DFT results

According to SevenNet-0 (machine-learned potential), MgHf2C [R3m, rhombohedral] (cell parameters taken from MgTi2C) has a bulk modulus B of 121 GPa.
At the GW (G0W0@PBE) level, MgZnO2 [I-42d, tetragonal] (-0.75% biaxial strain parallel to (001)) shows a theoretical minimum direct band gap of 3.838 eV. Experimentally, MgZnO2 (alloy, P63mc) has a band gap of 4.5 eV (film).